Task: estimate the hybrid DFT (HSE06) result for cubic Sr(N3)2 (strontium azide) (space group No. 227).
Answer: computed energy band gap 5.6 eV

Q: What does r²SCAN+U give for rhombohedral Tl2MnPdCl6 (space group No. 155)?
A: The average volume per atom is 25 A^3/atom.

Task: estimate the r²SCANh result for Cs2GeIF5 (space group P2).
Answer: average volume per atom 28 A^3/atom

Q: What does r²SCAN+rVV10 give for CaMnGe (space group P4/nmm)?
A: The average volume per atom is 21 A^3/atom.
As measured, it has a volume of 21.68 Å³/atom (diffraction).